Compound & Symmetry & Case & Functional & Remark & net magnetic moment μ [μB per atom] & measured \\
\hline
Ir1 Ni1 Pd4 & Amm2 & (001) in-plane biaxial strain of +0.75% & r²SCAN & - & 0.49 & - \\
MnTe2 & R-3m & - & rev-vdW-DF2 & - & 0.93 & - \\
Mo1 S2 Te2 V1 & R3m & - & LDA & - & 0.12 & - \\
Fe4 V3 & I4/mmm & (001) in-plane biaxial strain of -1% & GGA-PBEsol & doubtful & 0.85 & - \\
Cd1 Fe2 Ti1 & P4/mmm & - & GGA-PBEsol & doubtful & 0.48 & - \\
Cr1 N5 Nb2 Ti2 & R-3m & R-3m ordering, 29% unlike pairs & HSE & - & 0.25 & - \\
Co1 Rh5 & P2/m & moments aligned ↑↑↓ & LDA & - & 0.12 & - \\
Al1 La2 Ni1 O6 & R-3 & - & r²SCAN+rVV10 & - & 0.10 & - \\
TiVHf2S8 & P-3m1 & - & r²SCAN & - & 0.08 & - \\
C1 Cr3 N5 Ti3 & P3m1 & - & TASK & - & 0.72 & - \\
As1 S1 U1 & I4/mmm & - & HSE & - & 0.92 & As1 S1 U1 (P4/nmm): saturation moment per atom = 0.39 μB (4.2 K, spontaneous moment from easy-axis magnetisation) \\
Br4 K2 Mn1 & I4/mmm & using the Rb2MnBr4 cell parameters & DD-RSH-CAM & - & 0.71 & - \\
Fe4 Hg1 Ta1 & F-43m & using the TaFe4Zn cell parameters & TPSS & - & 1.04 & - \\
Br2 Cr2 O1 Te1 & Pmmn & pressure: 1 GPa & r²SCAN+rVV10 & - & 1.05 & - \\
Co1 Fe3 & Immm & (010) in-plane biaxial strain of +1.5% & GGA-PBEsol & - & 2.35 & unstrained Fe0.75Co0.25 (alloy, Im-3m): saturation moment per atom = 2.45 μB (magnetization) \\
Mo1 Re1 S3 Se1 & P3m1 & pressure: 4 GPa & r²SCAN & - & 0.13 & - \\